Computed values

* h-ScN (space group P63/mmc): PBE (remark: doubtful) average high-frequency dielectric constant 7.880, isotropically averaged refractive index n(λ → ∞) 2.807; vs lab value: ScN (Fm-3m): electronic permittivity = 8.3 (film, spectroscopic ellipsometry), refractive index = 2.46
* wurtzite CdS (space group P63mc): PBE (remark: doubtful) average high-frequency dielectric constant 6.169, isotropically averaged refractive index n(λ → ∞) 2.484; vs lab value: electronic permittivity = 5.32 (wurtzite, 298 K), refractive index = 2.5 (visible spectrum)
* C2 Hf1 Si1 (space group P63mc), +1.6% biaxial strain in the (0001) plane, other dimensions held: PBEsol (remark: doubtful) average high-frequency dielectric constant 12.48
* CsCl-type CsI (space group Pm-3m): PBE average high-frequency dielectric constant 3.204; vs lab value: electronic permittivity = 3.07
* Au1 Cs1 Te1 (space group Pmma): PBEsol (remark: doubtful) average high-frequency dielectric constant 6.671, isotropically averaged refractive index n(λ → ∞) 2.583
* C5 Hf2 Si3 (space group P3m1), +1% biaxial strain in the (11-20) plane: PBEsol (remark: doubtful) average high-frequency dielectric constant 11.01, isotropically averaged refractive index n(λ → ∞) 3.318
* Ga1 In1 O3 (space group R3m): PBEsol (remark: doubtful) average high-frequency dielectric constant 5.839, isotropically averaged refractive index n(λ → ∞) 2.416
* Ba2 O6 Pb1 Zr1 (space group I4/m): AM05 average high-frequency dielectric constant 5.251, isotropically averaged refractive index n(λ → ∞) 2.292, signed birefringence (n_ε − n_ω) 0.025
* Al4 Mg1 Te8 Zn1 (space group F-43m): PBEsol (remark: doubtful) average high-frequency dielectric constant 10.73, isotropically averaged refractive index n(λ → ∞) 3.276
* Al1 O4 P1 (space group I-4): LDA average high-frequency dielectric constant 2.166, isotropically averaged refractive index n(λ → ∞) 1.472, signed birefringence (n_ε − n_ω) 0.004; vs lab value: Al1 O4 P1 (P3221): electronic permittivity = 2.32 (in the basal plane, optical value quoted from Weber's handbook); Al1 O4 P1 (berlinite, P3121): refractive index = 1.524 (at 589 nm)
* Hf1 O3 Sr1 (space group R3m): PBEsol average high-frequency dielectric constant 4.424, isotropically averaged refractive index n(λ → ∞) 2.103, signed birefringence (n_ε − n_ω) -0.002
* AlInN2 (space group P3m1): PBE (remark: doubtful) average high-frequency dielectric constant 6.587, isotropically averaged refractive index n(λ → ∞) 2.567
* Cd1 Mg2 O4 Zn1 (space group P3m1), +2.4% biaxial strain in the (11-20) plane: PBE (remark: doubtful) average high-frequency dielectric constant 4.479, isotropically averaged refractive index n(λ → ∞) 2.116
* Na3SbS4 (space group I-43m), +2% uniaxial strain along [111]: LDA average high-frequency dielectric constant 5.228, isotropically averaged refractive index n(λ → ∞) 2.287
* hexagonal H2CdO2: PBEsol+D3(BJ) average high-frequency dielectric constant 3.660, isotropically averaged refractive index n(λ → ∞) 1.913, signed birefringence (n_ε − n_ω) -0.222; vs lab value: refractive index = 1.7 (at 589 nm, along c)
* wurtzite ZnO (space group P63mc): PBEsol (remark: doubtful) average high-frequency dielectric constant 5.714; vs lab value: electronic permittivity = 3.7